DFT (PBE) predicts that HfN6Zr5 in P-6m2, #187 has an energy of formation of -1.71 eV/atom. DFT (PBEsol) gives hexagonal-diamond germanium (remark: without LO-TO splitting) a top optical phonon of 286 cm-1. In experiments on it, the highest zone-centre phonon is 299 cm⁻¹ (4-layer polytype, powder, Raman). SevenNet-0 (machine-learned potential) gives YAl3N4 in P3m1 a volume of 12.4 Å³/atom. DFT-LDA predicts that ordered Mg0.4Zn0.6O in Imm2, #44 ((001) plane strained biaxially by -2.25%) has an energy relative to the unstrained cell of 3.366 meV/atom and a mean in-plane stress, positive in tension of -2.171 GPa.